With HSE06, we obtain for BiBeHBO4(OH) (space group #1) a theoretical Eg^dir of 5.46 eV. With a calculation of effective masses (r2SCAN on HSE06's structure, without spin-orbit coupling), we obtain for zinc-blende BeS (space group F-43m) a hole effective mass in the lightest direction of 0.67 m0, a hole effective mass in the heaviest direction of 0.67 m0, a splitting between the top two valence bands at the VBM of 0.00 eV, a minimum vertical separation between the two lowest conduction bands near the CBM (r2SCAN) of 1.76 eV and a smallest energy separation to the next band among states near the valence band maximum of 0.00 eV. Calculations on Cs2Nb3Sn5Br (space group R-3m) with r2SCAN yield a volume per atom of 35.6 Å3/atom. Calculations on KInZrBr6 (space group #146) with HSE06 yield a theoretical band gap of 3.09 eV. Calculations on NaLiY2O4 (space group C2) with DD-r2SCANH with spin-orbit coupling yield an offset of the lowest direct gap above the band gap computed with DD-r²SCANH of 0.00 eV. With PBEsol, Reuss's bound at 300 K, we obtain for Nb2SnSb3 (space group #42) a PBEsol Reuss bulk modulus KR at 300 K of 114.5 GPa. With r2SCAN, from the optical spectrum, we obtain for rhodium monoarsenide (space group #62) an ωp,intra of 3.18 eV. With r2SCAN, we obtain for SrGaSi (space group #187) a ρ_calc of 4.30 g/cm^3, an energy relative to competing phases of -4 meV/atom, an atomisation energy per atom of 3.65 eV per atom and a density of states at the Fermi level of 0.32 per eV per atom. With r2SCAN+rVV10 with independent particles and r2SCAN+rVV10's gap, at long wavelengths, we obtain for Tl2PoI6 (space group #225) a static birefringence Δn (IPA) of 0.000 and an index of refraction n(λ → ∞) at the independent-particle level of 2.73. Calculations on PbCuScS3 (space group #63) with r2SCAN+rVV10 yield a magnetic moment of 0.00 μB/atom. With r2SCAN+U, we obtain for TlMnIO6 (space group #149) an electron DOS mass of 6.50 m0, a smallest vertical gap to the next band up among states near the conduction band edge of 0.08 eV, a minimum directional electron effective mass of 4.53 m0, an electron effective mass in the heaviest direction of 6.93 m0, an energy of the next band above the CBM at the same k-point, relative to the CBM of 0.32 eV and a DOS effective mass md* for holes of 0.87 m0. Calculations on MgRh2Ge (space group Fm-3m) with r2SCAN yield an energy relative to competing phases of -5 meV/atom and a density of states at the Fermi level of 0.27 per eV per atom. Calculations on CaMg5TlF (space group P4/nmm) with r2SCAN+rVV10 yield a magnetic moment of 0.00 μB/atom. Calculations on ZnWO4 (space group P2/c) with r2SCAN yield a r2SCAN electronic dielectric constant of 4.80. With r2SCAN+rVV10, we obtain for AgCdSb (space group #216) a ρ_calc of 7.98 g/cm^3, an energy relative to competing phases of 70 meV/atom, an atomisation energy per atom of 2.42 eV per atom and a density of states at the Fermi level of 0.28 per eV per atom. Calculations on Zr2AlN (space group #194) with r2SCAN+rVV10 yield a volume per atom of 16.3 Å3/atom. With PBE, we obtain for YNb3O6 (space group #189) a formation enthalpy of -2.75 eV per atom. Calculations on CsZnInF6 (space group #74) with r2SCAN yield a formation enthalpy of -2.84 eV per atom. Calculations on Li3NbS4 (space group #121) with r2SCAN yield an incompressibility of 31 GPa. With r2SCAN, we obtain for AlRhO3 (space group #194) (remark: without LO-TO splitting) an ω_max(Γ) of 741 cm-1. Calculations on bismuth sulfide iodide (space group #62) with HSE06 yield a theoretical Eg^dir of 2.63 eV. Experimentally, it has a smallest direct gap of 1.63 eV (room-temperature photoluminescence peak). With r2SCAN+rVV10, we obtain for KBiTe (space group #129) a formation enthalpy of -0.48 eV per atom. Calculations on Na2CdSiO4 (space group #31) with r2SCAN yield a r2SCAN electronic dielectric constant of 2.78. With r2SCAN+rVV10, we obtain for BiCdSe (space group #166) a theoretical band gap of 0.00 eV. Calculations on Ba4Mg3Sn20 (space group #160) with r2SCAN yield a lowest optic-mode frequency ω_opt,min of 12 cm-1, a highest Γ-point phonon frequency without LO–TO splitting of 271 cm-1 and a ν(Ba) for oscillation in unison with its own images of 36 cm-1. With r2SCAN, we obtain for LiSn2As2 (space group #166) an e-ph-limited resistivity at 300 K, minimised over current direction of 78.51 micro-ohm cm, a maximum-to-minimum directional resistivity ratio of 1.20, a Ziman resistivity ρe-ph at T = 77 K (r²SCAN) of 18.10 micro-ohm cm, a phonon-limited (1/ρ)(dρ/dT) at T = 300 K from r2SCAN of 0.343 % per K, an electron transport lifetime τtr at 300 K (Drude model, r2SCAN) of 5.3 fs and a ħω_p (r²SCAN) of 3.32 eV. With r2SCAN, we obtain for LiTcO3 (space group Pm-3m) a theoretical band gap of 0.00 eV. With r2SCAN, we obtain for InGa3Se6 (space group #1) a volume per atom of 26.4 Å3/atom. With HSE06, we obtain for Cs2S2O7 (space group C2) a theoretical Eg^dir of 6.88 eV. Calculations on rhenium monosilicide (space group #198) with r2SCAN yield a formation enthalpy of -0.29 eV per atom. Measurements on it find a formation enthalpy of -42.6 kJ/mol, or -0.221 eV/atom (298 K). With r2SCAN+rVV10, we obtain for CrWHS4 (space group P3m1) a magnetic moment of 0.00 μB/atom. Calculations on Na2Sr2Ti4VSi2O16(PO4) (space group #5) with r2SCAN yield a maximum electromechanical coupling coefficient k_t² of 3.7 %, an e33,max of 1.04 C/m², a maximum effective transverse piezoelectric coefficient e31,f of 2.63 C/m², a maximum longitudinal piezoelectric voltage coefficient of 57.0 mV m/N, a highest thin-film figure of merit for energy harvesting (e31,f²/ε) of 8.2 GPa and a dh of 4.3 pC/N.